Simulation summary

| formula | symmetry | system | method | remark | result | experimental value |
|---|---|---|---|---|---|---|
| Nd2MnReGe2 | P-4m2, tetragonal | - | mTASK | doubtful | magnetic moment per atom 1.9 μ_B/atom | - |
| FeZr2Ga2 | P4/mbm, tetragonal | - | MS-PBEl | - | D(E) averaged from about 0.2 eV below to about 0.2 eV above EF 0.609 states/eV per atom; spin polarization P close to the Fermi level -8.65 %; largest single-site spin moment (m_max) 2.316 Bohr magnetons | - |
| 3R-MoSe2 | - | uniaxial [0001] strain of +1% | r2SCAN+D3(BJ) | - | me* 0.62 mₑ | MoSe2 (1H monolayer, P63/mmc): electron mass 0.8 m_e (monolayer, temperature dependence of Shubnikov-de Haas oscillation amplitude) |
| Sr5Pt2Sn | I4/mcm, tetragonal | - | DFT-HSE06 | - | D(E) averaged from about 0.4 eV below to about 0.4 eV above EF 0.477 states/eV per atom | - |
| Mg4La2AuAg | Amm2, orthorhombic | biaxially strained by +2.4% in the (010) plane | PET-MAD-S 1.6 (machine-learned potential) | - | E_strained − E_unstrained 4.614 meV atom⁻¹; average in-plane stress (tensile positive) 1.092 GPa | - |
| TiNbSnS6 | P-31c, trigonal | - | r2SCAN+D3(BJ) | - | crystallographic density Dx 3.970 g/cc; mean distance to the closest neighbouring atom 2.465 Å; lattice parameter along the a axis 6.178 Å; length of lattice vector c 11.44 Å; average Ti-site bond length (6 nearest neighbors) 2.449 Å | - |
| PdAuSb2 | P-3m1, trigonal | - | PBEsol+DMFT | - | maximum long-time d-shell magnetic moment in the paramagnetic phase 0.009 Bohr magnetons; maximum short-time (τ = 0) d-shell moment 0.725 Bohr magnetons; effective mass enhancement 1.006 | - |
| VGaO3 | P63/mmc, hexagonal | - | DFT-PBEsol | - | D(E) averaged from about 0.2 eV below to about 0.2 eV above EF 0.927 states/eV per atom; spin polarization P close to the Fermi level 99.98 %; largest single-site spin moment (m_max) 1.875 Bohr magnetons | - |
| Li4SrAs2 | R-3m, rhombohedral | - | LAK | - | calculated Eg (direct) 2.260 eV | - |
| HgTcF6 | C2/m, monoclinic | under +3.38% shear between [001] and [010] | MGGAC | - | calculated band gap 0.0 eV | - |
| CdIn2SiO6 | R3, rhombohedral | 62% unlike-species pairs, R3 ordering | SevenNet-0 (machine-learned potential) | - | K0 157 GPa | - |
| SrCuSe2 | Cmcm, orthorhombic | - | SevenNet-l3i5 (machine-learned potential) | - | volume 27 Å³/atom | - |
| Fe2MnPd | Fm-3m, cubic | - | SevenNet-l3i5 (machine-learned potential) | - | lowest optical phonon frequency at Γ (imaginary shown as negative) -121.3 cm-1 | - |
| AgCdInSe3 | Cm, monoclinic | 57% unlike-species pairs, Cm ordering | DFT-HSE06 | - | E − E(Cm order, 71% unlike pairs) 5.952 meV atom⁻¹ | - |
| Ag5PdAl9 | R3, rhombohedral | biaxially strained by +2.4% in the (10-10) plane | r2SCAN+D3(BJ)-ATM | - | D(E) averaged from about 0.4 eV below to about 0.4 eV above EF 0.267 states/eV per atom | - |
| MgTaCo2 | Fm-3m, cubic | - | SCAN | - | D(E) averaged from about 0.2 eV below to about 0.2 eV above EF 0.360 states/eV per atom; mean Fermi velocity ⟨vF⟩ 4.623 10⁵ m/s; spin polarization P close to the Fermi level 79.59 %; largest single-site spin moment (m_max) 0.867 Bohr magnetons | - |
| Sc2CrAuC | Cmmm | spins up-up-down | DFT-HSE06 | doubtful: it includes the strain energy of another functional's geometry | ΔE relative to the FM-initialised state 26.61 meV per Cr atom | - |
| Rh4Au2Ni5 | P-1 | - | DFT-PBEsol | - | formation energy from the elements 0.1 eV atom⁻¹ | - |
| CuAg3Zn2Si2S8 | P1, triclinic | uniaxial [010] strain of +2% | DFT-PBEsol | - | calculated Eg (direct) 1.228 eV | - |
| Fe3Cu | Fm-3m, cubic | - | PBEsol+DMFT | - | calculated band gap 0.0 eV | - |
| PuAl3 | Pm-3m, cubic | - | SCAN+rVV10 | not the ground state | calculated band gap 0.0 eV | - |
| SnSiC4P8 | P-43m, cubic | - | TM | - | formation energy from the elements 1.5 eV atom⁻¹ | - |
| FeCo4Pt6Rh | Pmm2 | - | DFT-HSE06 | - | magnetic moment per atom 1.3 μ_B/atom | - |
| La3Ru2Ge3 | C2/m | - | r2SCAN+SOC | - | volume 24 Å³/atom | - |